crystal, symmetry, system, lab value, functional, volume [Å³ per atom]
WPdGe, P-62m, -, -, rSCAN, 15
MnHgSSe, P3m1, at 2 GPa, -, PET-OMat-S (machine-learned potential), 25
Hf₂N₂Se, P-3m1, -, -, SevenNet-0 (machine-learned potential), 15
LaScAl₂N₄, R-3m, -, -, DFT (PBEsol), 11
Pd₃GaBiS₂, R-3m, under biaxial strain of +3% in the (10-10) plane, -, SevenNet-l3i5 (machine-learned potential), 20
In₃PAs₂, P3m1, -, -, DFT (PBE), 29
MgZn₂O₃, Cmc2₁, -1% uniaxial deformation along [010], -, SevenNet-0 (machine-learned potential), 12
Pt₄AgLiIn₂, P4/mmm, -, -, DFT (LDA), 15
dicobalt silicate (Co₂SiO₄), Fd-3m, P = 4 GPa, Co2SiO4 (Pnma) at ambient pressure: volume = 10.62 Å³/atom (diffraction), rigid-ion Morse (force field), 9
RuCo₂NiSi₈, R3m, -, -, PET-OMat-S (machine-learned potential), 14
PbHgSe₂, R-3m, P = 1.5 GPa, -, LAK, 28
CaTiMoO6, P312, -, -, DFT (PBEsol), 12